First-principles data

Q: What does PBEsol give for HgZn3S3Se [Cm] (remark: doubtful: the gap is so narrow that the bands may be crossed or inverted)?
A: The calculated bandgap energy is 0.1 eV.

Q: What does r²SCAN+SOC give for Zr2InN [Cmcm]?
A: The calculated bandgap energy is 0.0 eV.

Task: estimate the LDA result for BaSrAg6In [P3m1].
Answer: calculated bandgap energy 0.0 eV

Q: What does HSE06 give for ScCo6Ge4Si2 [P6/mmm]?
A: The calculated bandgap energy is 0.0 eV.

Task: estimate the r²SCAN+SOC result for Mg4La2PtCu(010) [Amm2] (film 6.5 angstroms in thickness).
Answer: calculated bandgap energy 0.0 eV

Q: What does HSE12 give for Cd2HgTe3(100) [Imm2] (film 9.2 angstroms in thickness)?
A: The calculated bandgap energy is 2.1 eV.

Q: What does HSE03 give for Mn3Pt2Ni5(110) [Pmmm] (film 8.4 angstroms in thickness)?
A: The calculated bandgap energy is 0.0 eV.

Task: estimate the HSE06 result for the (110) surface of In5As2Sb3 [C2/m] (7.8 Å film).
Answer: calculated bandgap energy 0.0 eV
In experiments on bulk InAs0.4Sb0.6 (alloy, F-43m), the optical gap is 0.1 eV (298 K, approximate composition of gap minimum; may be raised by Moss-Burstein shift, optical absorption).

Q: What does PBEsol+SOC give for LiAgPbMnCl6 [R3]?
A: The calculated bandgap energy is 1.9 eV.

Q: What does HSE03+SOC give for YZrBi [I4/mmm]?
A: The calculated bandgap energy is 0.0 eV.

Q: What does TASK give for the (100) surface of BaMgBi2 [P4/nmm] (9.3 Å film)?
A: The calculated bandgap energy is 0.2 eV.

Q: What does r²SCAN+rVV10 give for NaMoF6 [Fm-3m]?
A: The calculated bandgap energy is 0.0 eV.

Q: What does HSE06 give for the (11-20) surface of Ti4C2AsP [P-6m2] (4.7 Å film)?
A: The calculated bandgap energy is 0.0 eV.

Task: estimate the HSE06 result for Ta2VO6(010) [C2/m] (film 5.6 angstroms in thickness).
Answer: calculated bandgap energy 1.7 eV

Task: estimate the N12 result for La8AgCu2(110) [C2/m] (film 5.0 angstroms in thickness).
Answer: calculated bandgap energy 0.0 eV

Q: What does PBEsol give for ordered Sc2Te0.5S0.5 [Imma]?
A: The calculated bandgap energy is 0.0 eV.

Q: What does PBEsol give for Ca2CuF8(100) [C2/m] (film 4.4 angstroms in thickness)?
A: The calculated bandgap energy is 0.4 eV.

Task: estimate the HSE06 result for a (110) surface slab of InSb (ca. 8 Å thick, outermost antimony exchanged for arsenic).
Answer: calculated bandgap energy 0.0 eV

Q: What does LDA give for alpha-Co(0001) [P6_3/mmc] (film 6.0 angstroms in thickness)?
A: The calculated bandgap energy is 0.0 eV.
Experiment gives bulk Co (P63/mmc) a band gap of 0 eV (a metal, no gap).

Q: What does PBEsol+DMFT give for V3Se4(110) [C2/m] (film 16.0 angstroms in thickness) (remark: not the ground state)?
A: The calculated bandgap energy is 0.0 eV.

Q: What does HSE06 give for the (010) surface of BiNbO4 [C2/c] (16.8 Å film)?
A: The calculated bandgap energy is 3.8 eV.
As measured, bulk BiNbO4 (phase not stated) has a band gap of 2.6 eV.

Q: What does HISS+SOC give for TaNb2W3(110) [P4/mmm] (film 9.1 angstroms in thickness)?
A: The calculated bandgap energy is 0.0 eV.

Task: estimate the HISS result for In2Te5 [C2/m].
Answer: calculated bandgap energy 1.3 eV

Q: What does r2SCAN give for a (001) surface slab of Pt2NiCu3 (ca. 11 Å thick, in the ordered crystal's own setting)?
A: The calculated bandgap energy is 0.0 eV.